First-principles data

Formula; Symmetry; Case; Functional; Result; experiment
Al7O3(PO4)5; C2; -; r2SCAN; "high-frequency dielectric constant ε_∞ 2.35; min. optical phonon freq. (Γ point) 42 cm-1; frequency of the highest optical mode at the Γ point (LO–TO splitting included) 1241 cm-1"; -
zirconium(II) iodide; P63/mmc; temperature: 300; r2SCAN+rVV10; lattice contribution to the c-axis thermal conductivity at 300 K from Boltzmann transport theory at the r2SCAN level 1.42 W m⁻¹ K⁻¹; -
dicopper oxide; Cmce; -; r2SCAN+U; mean atomic volume 13 Å³/atom; Cu2O (Pn-3m): volume = 12.96 Å³/atom (diffraction)
In7Se2S7; C2/m; -; r2SCAN+rVV10; ΔR between polarizations at 555 nm 3 points; -
ZnInON; Pca21; -; TASK; calculated E_g^dir − E_g (TASK) 0.00 eV; -
SrMgIr2O6; P-31m; -; HSE06; calculated E_g (direct) 1.10 eV; -
ZnBe3Te4; C2; -; r2SCAN; ΔE_f -0.5 eV atom⁻¹; -
BaSn5S6; P21; -; r2SCAN+rVV10; net magnetization 0.0 Bohr magnetons per atom; -
Ba3Ga2Ge4; C2/m; -; r2SCAN; "ρ_calc 5.74 g/cc; cohesive energy per atom 3.64 eV atom⁻¹; D(E_F) 0.065 per eV per atom"; -
LiNi4O8; C2/m; -; r2SCAN+U; bulk elastic modulus 74 GPa; -
Sc2TeS2; Immm; temperature: 300, bands: hse06, carriers: electrons, doping: 19; phonons at Γ and the response to a field (r2SCAN+rVV10); "static permittivity entered in the AMSET transport calculation 19.2; polar phonon effective energy ħω_eff 38 meV"; -
YSc(BO3)2; R-3; -; HSE06; calculated E_g (direct) 6.61 eV; -
(101)-oriented NaLiMo2O2Br2F8 surface; P-1; -; r2SCAN+rVV10; specific surface energy 0.2 J/m²; -
(001)-oriented Sr3LaTi4N8 surface; Pmm2; -; r2SCAN; specific surface energy 0.8 J/m²; -
dmitryivanovite (calcium monoaluminate); -; -; r2SCAN; "ρ_calc 3.00 g/cc; energy relative to competing phases 10 meV/atom; cohesive energy per atom 6.26 eV atom⁻¹"; density = 2.98 g/cm³ (printed as relative density)
Na2B14P2O5N14H2; P-1; -; r2SCAN+rVV10; ΔE_f -1.5 eV atom⁻¹; -
BAsO3; Pna21; -; r2SCAN, of the electrons alone, at long wavelengths; "birefringence magnitude 0.112; refractive index n 1.584"; -
columbite-type magnesium metaniobate; -; -; harmonic phonons in HSE06 (as a correction to r2SCAN's); "HSE06 rms displacement of Mg along one axis at 298 K 0.078 angstrom; mean vibration frequency ⟨ω⟩ of magnesium atoms at the HSE06 level 290 cm-1"; -
TiPdAu3; Cm; -; LDA; bulk elastic modulus 207 GPa; -
Mg2Ti3O8; P4332; -; PBE0; net magnetization 0.0 Bohr magnetons per atom; -
(100)-oriented vanadium dioxide fluoride surface; Pnma; -; r2SCAN+rVV10; IP 9.5 eV; -
gallium(III) arsenide; -; temperature: 300, bands: hse06, carriers: electrons, doping: 18; strained cells' stresses (r2SCAN); longitudinal elastic modulus (AMSET input) 136 GPa; -
(0001)-oriented Y2Re3In surface; R-3m; -; r2SCAN; WF 3.3 eV; -
Ti3BeB5; P-62m; -; PBEsol; electrical resistivity at 300 K 7 micro-ohm cm; -